With PET-OMAD-S (machine-learned potential), we obtain for CuAu-I ordered In0.5Ga0.5As a B_0 of 58 GPa.

Calculations on Na8S3O [Pm-3m] with PET-OMAD-S (machine-learned potential) yield a B_0 of 31 GPa.

With EAM (force field), we obtain for TaMo2 [I4/mmm] a B_0 of 238 GPa.

Calculations on lithium fluoride with DFT (PBEsol) yield a B_0 of 74 GPa. Experiment gives LiF (Fm-3m) a bulk modulus of 67.1 GPa.

With PET-OMAD-S (machine-learned potential), we obtain for ordered ZnTe0.25Se0.75 [P-43m] a B_0 of 58 GPa.

With DFT (PBEsol), we obtain for ordered In0.5Al0.5N [R3m] (ε_biax = +1.5% in the (0001) plane) a B_0 of 148 GPa.

With PET-OMAD-S (machine-learned potential), we obtain for ZrHg3 [Pm-3m] a B_0 of 102 GPa.

With PET-OMAD-S (machine-learned potential), we obtain for CsCl-type YAg a B_0 of 68 GPa. Measurements on it find a bulk modulus of 70.1 GPa (single crystal, from measured single-crystal elastic constants).

Calculations on ordered MoAs0.5P0.5 [P-6m2] with DFT (r2SCAN) yield a B_0 of 212 GPa.

Calculations on diamond-cubic Ge [Fd-3m] (at 1.5 GPa) with PET-OMAD-S (machine-learned potential) yield a B_0 of 71 GPa. Measurements on Ge (Fd-3m) at ambient pressure find a bulk modulus of 76.8 GPa.

With DFT (r2SCAN), we obtain for W2VN3 [P-6m2] a B_0 of 378 GPa.

With PET-OMat-S (machine-learned potential), we obtain for Ru2RhAg [P3m1] a B_0 of 197 GPa.

With DFT (PBEsol), we obtain for HfZrCN [P4/mmm] a B_0 of 261 GPa.

With PET-OMAD-S (machine-learned potential), we obtain for CsCl-type caesium bromide [Pm-3m] a B_0 of 15 GPa. Experimentally, CsBr (Pm-3m) has a bulk modulus of 16 GPa (cubic, polycrystal, 293 K).

Calculations on AlBNAs [R3m] with PET-OMAD-S+D3(BJ) (machine-learned potential) yield a B_0 of 155 GPa.

With PET-OMAD-S (machine-learned potential), we obtain for ordered Sc0.5In0.5N [R3m] a B_0 of 137 GPa.

Calculations on TiNbMo2 [P2/m] with MACE-MPA-0 (machine-learned potential) yield a B_0 of 212 GPa.

Calculations on bcc metallic lithium (b.c.c. input cell) with DFT (PBEsol) yield a B_0 of 14 GPa. When Li (Im-3m) is measured, the bulk modulus is 11.556 GPa (isothermal, piston-cylinder compression).

Calculations on HfScN2 [P4/mmm] with PET-OMAD-S (machine-learned potential) yield a B_0 of 226 GPa.

With PET-OMat-S (machine-learned potential), we obtain for Ti2CuAl [I4/mmm] a B_0 of 120 GPa.

Calculations on Pb2ZnSe2Te [I4/mmm] with PET-MAD-S 1.6 (machine-learned potential) yield a B_0 of 45 GPa.

Calculations on α-Zr [P63/mmc] with PET-OMAD-S (machine-learned potential) yield a B_0 of 88 GPa. Measurements on it find a bulk modulus of 94.9 GPa (298 K).

Calculations on zinc-blende ZnSe [F-43m] (+3% biaxial strain in the (110) plane) with DFT (PBEsol) yield a B_0 of 54 GPa. As measured, unstrained ZnSe (F-43m) has a bulk modulus of 59 GPa (polycrystal, 298 K).

Calculations on Rb3AgCl4 [Pm-3m] with PET-OMAD-S (machine-learned potential) yield a B_0 of 20 GPa.